{"compound": "Ru2Ir", "space_group": "C2/c", "method": "DFT (PBE)", "average DOS within approximately ±0.2 eV of the Fermi level [states/eV per atom]": 0.771}
{"compound": "Hf3Zn", "space_group": "No. 25", "method": "DFT (PBE)", "average volume per atom [Å3/atom]": 20.7}
{"compound": "Mo2Se3Te", "space_group": "No. 156", "system": "-2.25% (0001) biaxial strain, out-of-plane dimension fixed", "method": "DFT-LDA", "calculated Eg [eV]": 0.55, "observed": "Mo2Se3Te (alloy, P63/mmc): optical gap 1.42 eV (1 layer, photoluminescence peak)"}
{"compound": "ilmenite NaNbO3", "method": "DFT (PBEsol)", "average volume per atom [Å3/atom]": 12.8, "observed": "volume 12.83 Å³/atom (diffraction)"}
{"compound": "Mg3ZnTe4", "space_group": "Cmmm", "method": "DFT (PBEsol)", "average volume per atom [Å3/atom]": 25.3}
{"compound": "TiWO5", "space_group": "No. 107", "method": "revPBE", "remark": "doubtful", "CBM effective mass [m₀]": 0.38}
{"compound": "Pd3Co3GeSi2", "space_group": "No. 174", "method": "r²SCAN+rVV10", "average DOS within approximately ±0.2 eV of the Fermi level [states/eV per atom]": 0.443, "near-EF spin polarization [%]": -61.56, "highest spin magnetic moment among all atomic sites [μ_B]": 1.192}
{"compound": "cubic LaAlO3", "space_group": "No. 221", "method": "DFT (PBE)", "ε(0)": 41.3, "observed": "LaAlO3 (perovskite, R-3c): static permittivity 23 (ceramic, at microwave frequency)"}
{"compound": "antiperovskite Fe3GaC", "method": "DFT (PBEsol)", "transverse sound velocity vt of the polycrystalline aggregate [km/s]": 3.643, "Debye temperature (elastic) [K]": 555.8}
{"compound": "MoPI", "space_group": "P-6m2", "method": "RPBE", "average DOS within approximately ±0.2 eV of the Fermi level [states/eV per atom]": 0.737, "near-EF spin polarization [%]": 55.11, "highest spin magnetic moment among all atomic sites [μ_B]": 1.267}
{"compound": "Mg2Cd2SSeTe2", "space_group": "No. 25", "system": "(001) plane strained biaxially by -0.5%", "method": "DFT (PBEsol)", "CBM effective mass [m₀]": 0.14}
{"compound": "TaVO5", "space_group": "No. 31", "system": "(010) plane strained biaxially by +1.6%", "method": "r²SCAN+D3(BJ)", "average volume per atom [Å3/atom]": 13.1, "observed": "unstrained TaVO5 (Pnma): volume 16.19 Å³/atom (diffraction)"}